Computed values

Within HSE06, famatinite Cu3SbS4 [No. 121] (uniaxial [100] strain of +2%) is found to have a volume of 19.8 Å³ per atom. In experiments on unstrained Cu3SbS4 (I-42m), the volume is 19.49 Å³/atom (diffraction). PoTe3Cl4 [No. 8] was studied in PET-MAD-S 1.6+D3(BJ) (machine-learned potential), where its volume equals 29.5 Å³ per atom. Al3Rh [No. 223] was studied in TPSS, where its volume equals 14.6 Å³ per atom. Within r2SCAN, BaFeRhP2 [I-4m2] is found to have a volume of 18.9 Å³ per atom. Sn3Ga3Au2CuZr3 [No. 2] was studied in PBEsol, where its volume equals 18.4 Å³ per atom. ordered Sn0.2Ge0.8 [No. 74] ((100) in-plane biaxial strain of +1.2%) was studied in r2SCAN+rVV10, where its volume equals 25.3 Å³ per atom. Within r2SCAN+D3(BJ), YTeO [No. 64] is found to have a volume of 20.5 Å³ per atom. Within PBEsol, Pd9FeHf2 [No. 164] (remark: not the ground state) is found to have a volume of 15.0 Å³ per atom. Within r2SCAN, InCuO2 [No. 12] is found to have a volume of 13.8 Å³ per atom. When InCuO2 (R-3m) is measured, the volume is 13.60 Å³/atom (diffraction). Within r2SCAN+SOC, Ag3Pd [No. 139] is found to have a volume of 16.6 Å³ per atom. Within PET-OMAD-S (machine-learned potential), In7NP6 [No. 119] is found to have a volume of 23.7 Å³ per atom. Within rMS-RPBEl, BaKSeCl [No. 123] is found to have a volume of 36.7 Å³ per atom. GaTi2N [No. 160] was studied in r2SCAN, where its volume equals 12.9 Å³ per atom. Within HSE06, Hg2Cd3MgTe6 [No. 156] is found to have a volume of 35.1 Å³ per atom. Ag2GeSiS4 [No. 42] was studied in PBEsol, where its volume equals 20.7 Å³ per atom. SrPbSSe [P4/mmm] was studied in HSE06, where its volume equals 28.6 Å³ per atom. Within r2SCAN, RbCO3 [R-3c] is found to have a volume of 20.2 Å³ per atom. In experiments on RbCO3 (P21/c), the volume is 15.37 Å³/atom (diffraction). Ti2Ge [Fmmm] was studied in PET-OMat-S (machine-learned potential), where its volume equals 16.3 Å³ per atom. Within r2SCAN, Ti2Si2O7 [C2/m] (remark: doubtful: it relaxed to a cell whose proportions differ from the given one's by over 8%) is found to have a volume of 11.0 Å³ per atom. GaNi2La [No. 166] was studied in rev-vdW-DF2, where its volume equals 18.0 Å³ per atom. Ba2PdPtH8 [C2/m] was studied in vdW-DF-cx, where its volume equals 13.7 Å³ per atom. ordered Mg0.5Cd0.5Se [No. 8] was studied in SOGGA, where its volume equals 26.9 Å³ per atom. MgGeN2 [R3m] was studied in rev-vdW-DF2, where its volume equals 12.1 Å³ per atom. W4La2SiGe3C2 [No. 107] was studied in PBEsol, where its volume equals 16.5 Å³ per atom.